DFT results

MACE-MPA-0 (machine-learned potential) gives hcp Fe [P63/mmc] (remark: not the ground state) a volume of 10.1 Å³ per atom. Measurements on Fe (Im-3m) find a volume of 11.64 Å³/atom (10 K, diffraction).
r²SCAN predicts that WMo2 [P-3m1] has a volume of 15.7 Å³ per atom.
r2SCAN+rVV10 predicts that H₂SeO₄ [P2₁2₁2₁] (+0.5% strain applied along the [010] axis) (remark: doubtful) has a hole mass (harmonic mean over directions) of 4.406 m_e.
HSE06 predicts that B₂NP [Pmm2] (pressurized to 1.5 GPa) has a calculated band gap of 0.69 eV.
PET-OMat-S (machine-learned potential) gives Pd2Ni2GeSi3 [Pm] a bulk modulus of 143 GPa.
PET-OMat-S (machine-learned potential) predicts that GaAl4Sb5 [Cm] (+1.2% biaxial strain in the (100) plane) has an energy relative to the unstrained cell of 2.522 meV/atom and a mean in-plane stress, positive in tension of 1.121 GPa.
PBE predicts that TiTaMo2 [Fm-3m] (remark: without LO-TO splitting) has a top optical phonon of 257 cm⁻¹.
LDA predicts that MgCdZn₂O₄ [Pm] has a mean electron mass of 0.14 electron masses.
rev-vdW-DF2 gives ScGe₂SbTe₅ [P3m1] a lattice constant a of 4.215 Å, a lattice constant c of 17.06 Å, a density of 6.010 g/cm³, a mean distance to the nearest neighbour of 2.932 Å, a shortest distance from Sc to its first shell of neighbours of 2.887 Å and a longest distance from Sc to its first shell of neighbours of 3.016 Å.
PBEsol predicts that LiSr₃IrO₆ [R3̄c] (-0.5% equibiaxial strain in (0001)) has a density of states within about 0.4 eV of the Fermi level of 0.401 states/eV per atom, a spin polarisation near the Fermi level of -47.09 %, a largest spin moment on one atom of 1.062 μB, an energy relative to the unstrained cell of 0.607 meV/atom and a mean in-plane stress, positive in tension of -1.194 GPa.
PBE+D3 predicts that In₂NP [P3m1] (remark: doubtful) has a volume of 20.9 Å³ per atom.
vdW-DF-cx gives CoNiCuSn [P21/m] (+1.5% uniaxial strain along [001]) a density of states within about 0.2 eV of the Fermi level of 1.014 states/eV per atom, a spin polarisation near the Fermi level of -48.92 % and a largest spin moment on one atom of 1.149 μB.
HSE06@PBE gives Ga₂AlAs₃ [I4̄m2] a calculated smallest direct gap of 1.631 eV.
PBEsol gives ZrTiO₄ [Pmn2₁] (+2.25% [100]/[010] shear strain) a mean distance to the nearest neighbour of 1.884 Å, a shortest distance from O to its first shell of neighbours of 1.791 Å and a longest distance from O to its first shell of neighbours of 2.112 Å.
MACE-MPA-0 (machine-learned potential) predicts that Ba₂OI₂ [Ibam] has a volume of 37.3 Å³ per atom.
WC predicts that wurtzite InSb [P6₃mc] has a bulk modulus of 43 GPa. Experimentally, InSb (F-43m) has a bulk modulus of 48.31 GPa.